{"compound": "delafossite CuFeO2", "space_group": "R-3m", "method": "r2SCAN+U+rVV10", "highest magnetic moment on any atom [μ_B]": 4.00, "saturation magnetization [T]": 0.00, "ferromagnetic stabilization energy relative to the lowest competing magnetic order [meV per magnetic atom]": -11, "lab value": "ordered moment = 4.4 μB (for Fe, by neutron diffraction), saturation moment per atom = 1.25 μB (delafossite, rhombohedral, powder, in a saturating field, 8 K, pulsed-field magnetization)"}